compound & symmetry & case & experiment & theory & result \\
\hline
Ti$_{3}$Mo$_{3}$Si$_{4}$ & Amm2 & - & - & optB86b-vdW & mean density of states in a window of roughly ±0.2 eV centred on E$_{F}$ 0.740 states/eV per atom \\
Ti3Al & I4/mmm & - & - & LDA & mean density of states in a window of roughly ±0.2 eV centred on E$_{F}$ 1.034 states/eV per atom; average Fermi velocity 2.254 10⁵ m/s \\
hexagonal Mn$_{3}$Ge & P6$_{3}$/mmc & - & ordered moment = 2 μB (hexagonal, for Mn, neutron diffraction) & BLYP & mean density of states in a window of roughly ±0.2 eV centred on E$_{F}$ 1.415 states/eV per atom; spin polarization around the Fermi energy -7.90 %; largest single-site spin moment (m$_{max}$) 2.741 Bohr magnetons \\
Ti$_{6}$ZnAs$_{2}$ & P$\bar{6}$2m & - & - & AM05 & mean density of states in a window of roughly ±0.2 eV centred on E$_{F}$ 0.700 states/eV per atom \\
NiSi$_{2}$ & Fm$\bar{3}$m & - & plasma energy = 4.6 eV & r²SCAN+rVV10 & mean density of states in a window of roughly ±0.2 eV centred on E$_{F}$ 0.272 states/eV per atom; average Fermi velocity 6.597 10⁵ m/s; directionally averaged bare plasma frequency 5.361 eV; direction-averaged ρλ 13.77 10⁻¹⁶ Ω m² \\
YZrIr$_{2}$Al & I$\bar{4}$m2 & +1.2% uniaxial deformation along [001] & - & r²SCAN+SOC & mean density of states in a window of roughly ±0.2 eV centred on E$_{F}$ 0.633 states/eV per atom; strain energy 1.212 meV per atom; uniaxial normal stress (compression negative) 1.663 GPa \\
TiNbMoCu & F-43m & +0.5% biaxial strain in the (001) plane & - & PBEsol & mean density of states in a window of roughly ±0.2 eV centred on E$_{F}$ 0.995 states/eV per atom; average Fermi velocity 3.391 10⁵ m/s; strain energy 0.335 meV per atom; direction-averaged in-plane stress σ$_{ip}$ (positive for tension) 0.761 GPa \\
Sc2BiSe & R-3m & on the lattice of In2BiSe & - & PBEsol+SOC & mean density of states in a window of roughly ±0.2 eV centred on E$_{F}$ 0.659 states/eV per atom; average Fermi velocity 3.496 10⁵ m/s \\
δ-WN & - & (10$\bar{1}$0)-plane biaxial strain: +1% & - & LDA & mean density of states in a window of roughly ±0.2 eV centred on E$_{F}$ 0.491 states/eV per atom; average Fermi velocity 7.370 10⁵ m/s; strain energy 5.369 meV per atom; direction-averaged in-plane stress σ$_{ip}$ (positive for tension) 8.580 GPa \\
NbTaV & Imma & strained +1.5% in shear between [100] and [001] & - & HSE06 & mean density of states in a window of roughly ±0.2 eV centred on E$_{F}$ 0.878 states/eV per atom; strain energy 0.447 meV per atom; σ$_{shear}$ 0.605 GPa \\
D019 Fe$_{3}$Ga & - & - & Fe3Ga (Fm-3m): ordered moment = 2.5 μB (for Fe) & r²SCAN+SOC & mean density of states in a window of roughly ±0.2 eV centred on E$_{F}$ 0.543 states/eV per atom; largest single-site spin moment (m$_{max}$) 2.491 Bohr magnetons; maximum on-site orbital magnetic moment (absolute value) 0.044 Bohr magnetons \\
HfNb$_{2}$C$_{3}$ & P$\bar{3}$m1 & - & - & BEEF-vdW & mean density of states in a window of roughly ±0.2 eV centred on E$_{F}$ 0.305 states/eV per atom \\
Y$_{2}$BiO$_{2}$ & I4/mmm & (100) plane strained biaxially by +2.4%, remaining dimensions unchanged & - & PBEsol & mean density of states in a window of roughly ±0.2 eV centred on E$_{F}$ 0.123 states/eV per atom; direction-averaged in-plane stress σ$_{ip}$ (positive for tension) 3.414 GPa \\
Ba2RuRhGe2 & P-4m2 & +1% uniaxial strain along [100] & - & PBEsol & mean density of states in a window of roughly ±0.2 eV centred on E$_{F}$ 0.590 states/eV per atom; strain energy 0.748 meV per atom; uniaxial normal stress (compression negative) 0.973 GPa \\
TaWTi$_{2}$C$_{4}$ & P3m1 & - & - & PBEsol & mean density of states in a window of roughly ±0.2 eV centred on E$_{F}$ 0.591 states/eV per atom \\
WPtCd & P4/nmm & (001)-plane biaxial strain: +3% & - & PBEsol & mean density of states in a window of roughly ±0.2 eV centred on E$_{F}$ 0.555 states/eV per atom; strain energy 31.43 meV per atom; direction-averaged in-plane stress σ$_{ip}$ (positive for tension) 8.807 GPa \\
Ti$_{3}$S$_{3}$Se$_{2}$Te & R3 & at a pressure of 0.5 GPa & - & PBEsol & mean density of states in a window of roughly ±0.2 eV centred on E$_{F}$ 0.330 states/eV per atom \\
InGa$_{2}$AsSb$_{2}$ & P3m1 & - & - & MS2 & mean density of states in a window of roughly ±0.2 eV centred on E$_{F}$ 0.064 states/eV per atom \\
Ag4CuGaAs & P4/mmm & on the lattice of Pd4CuGaAs & - & r²SCAN+SOC & mean density of states in a window of roughly ±0.2 eV centred on E$_{F}$ 0.286 states/eV per atom \\
PtAuAl$_{2}$ & Fm$\bar{3}$m & - & - & r2SCAN & mean density of states in a window of roughly ±0.2 eV centred on E$_{F}$ 0.236 states/eV per atom; average Fermi velocity 12.02 10⁵ m/s \\
VTaSi & P4/nmm & cell parameters taken from HfTaSi & - & optB88-vdW & mean density of states in a window of roughly ±0.2 eV centred on E$_{F}$ 0.990 states/eV per atom \\
SrRuO$_{3}$ & I4/mcm & (110)-plane biaxial strain: -0.5% & unstrained SrRuO3 (perovskite, Pnma): ordered moment = 1.4 μB (for Ru, neutron diffraction) & LDA & mean density of states in a window of roughly ±0.2 eV centred on E$_{F}$ 0.699 states/eV per atom; spin polarization around the Fermi energy -9.81 %; largest single-site spin moment (m$_{max}$) 0.874 Bohr magnetons \\
Hf$_{3}$Co$_{2}$In$_{3}$ & P$\bar{6}$2m & - & - & BLYP & mean density of states in a window of roughly ±0.2 eV centred on E$_{F}$ 0.502 states/eV per atom \\
NbV$_{2}$Au$_{3}$ & P4/mmm & - & - & HSE06 & mean density of states in a window of roughly ±0.2 eV centred on E$_{F}$ 0.635 states/eV per atom \\